1T-hafnium(IV) selenide in P-3m1 by M08-SO → theoretical band gap 3.36 eV; vs observed: band gap 1.24 eV (300 K, transmittance and thermoreflectance)
AlB4N5 in R3m, +0.5% isotropic strain within the (0001) plane by GFN1-xTB (tight binding) → volume 7.0 Å³/atom
BaNiGa in P63/mmc by hybrid DFT (HSE06) → theoretical band gap 0.00 eV
Mg4ZnS2Se3 in Imm2 by TASK → theoretical band gap 4.63 eV
Y2InSbTe6 in Cm by HSE06+D3(BJ) (remark: doubtful: it includes the strain energy of another functional's geometry) → formation energy -0.90 eV/atom
epsilon-titanium(II) oxide by MACE-MPA-0 (machine-learned potential) → volume 10.3 Å³/atom; vs observed: TiO (Fm-3m): volume 9.89 Å³/atom (diffraction)
Sc3YAl2N6 in P-3m1 by PET-OMAD-S (machine-learned potential) → shear modulus (Hill average) 127.3 GPa, Young's modulus (Hill average) 315.9 GPa, elastic constant C11 377.3 GPa, elastic constant C12 126.6 GPa, elastic constant C13 97.62 GPa, elastic constant C33 432.2 GPa
gallium monosulfide in Pnnm by DFT-PBEsol → volume 22.0 Å³/atom; vs observed: GaS (P63/mmc): volume 21.57 Å³/atom (diffraction)
NbAg4 in I4/m, -1% isotropic strain within the (001) plane by hybrid DFT (HSE06) (remark: without LO-TO splitting) → highest zone-center phonon frequency 184 cm-1
VPd2Au in P4/mmm, ε_[100] = -1.5%, uniaxial by hybrid DFT (HSE06) → theoretical band gap 0.00 eV
CsAg2YCl6 in R-3 by SevenNet-l3i5 (machine-learned potential) → formation energy -1.57 eV/atom
BaAg5 in F-43m by vdW-DF → formation energy -0.20 eV/atom
NbW2C2N in Amm2 by HISS → volume 10.3 Å³/atom
MgAuZn2Se4 in I-42m, -1.2% isotropic strain within the (001) plane by DFT (r2SCAN) → strain normal to the (001) plane 1.467 %
Rh3Zn2Sb in P-3m1 by BEEF-vdW → volume 15.2 Å³/atom
AuInTe2 in I-42m by mBEEF → mean electron effective mass 0.28 m_e